First-principles data

LiBaAs [P4/nmm] by SevenNet-l3i5 (machine-learned potential) -> shear modulus (Hill average) 15.28 GPa, Young's modulus (Hill average) 38.24 GPa, elastic constant C11 54.69 GPa, elastic constant C12 17.34 GPa, elastic constant C13 15.53 GPa, elastic constant C33 32.13 GPa
La3YSc4Sb4 [I4mm], strained +3.6% in shear between [001] and [100] by r2SCAN -> mean distance to the nearest neighbour 3.109 Å, shortest distance from Sc to its first shell of neighbours 3.034 Å, longest distance from Sc to its first shell of neighbours 3.175 Å
ordered Ca4Sn0.5Ge0.5P [I4/mmm], 1 GPa by r2SCAN -> lowest optical phonon at the zone centre (negative if imaginary) 78.71 cm⁻¹
copper aluminum diselenide (CuAlSe2) [R3m] by r²SCAN+D3(BJ)-ATM -> volume 21.5 Å³ per atom [experiment: CuAlSe2 (I-42d): volume = 21.54 Å³/atom (diffraction)]
Cr3Si-type V3Pt, -1.5% [110] uniaxial strain by r2SCAN -> lowest optical phonon at the zone centre (negative if imaginary) 90.28 cm⁻¹
Li6NI3 [P-3m1] by PBEsol -> lowest optical phonon at the zone centre (negative if imaginary) 44.29 cm⁻¹, mean electronic relative permittivity 4.750, long-wavelength refractive index (mean over directions) 2.179, birefringence (extraordinary less ordinary index) 0.018
AgIn3 [P4/mmm] by PBEsol+D3(BJ) (remark: doubtful) -> density of states within about 0.2 eV of the Fermi level 0.349 states/eV per atom
Nb4SnC2P [P-6m2] by SCAN -> volume 14.9 Å³ per atom
YScAu2Ge2 [P3m1], biaxial ε∥ = +1.6%, (0001) plane by r2SCAN -> volume 20.1 Å³ per atom
RbMgP3O6 [R3] by r2SCAN -> density 2.778 g/cm³, mean distance to the nearest neighbour 1.729 Å, lattice constant a 9.146 Å, lattice constant c 7.393 Å, mean distance from the P site to its 2 nearest neighbours 1.588 Å
Mg2Cd [C2/c], at the lattice parameters of Mg2Rh by r2SCAN -> mean distance to the nearest neighbour 2.759 Å, mean distance from the Cd site to its 10 nearest neighbours 2.800 Å
In3P2As [P-3m1], +1% uniaxial deformation along [0001], cell otherwise fixed by r2SCAN -> resistivity at 300 K 52.8 μΩ cm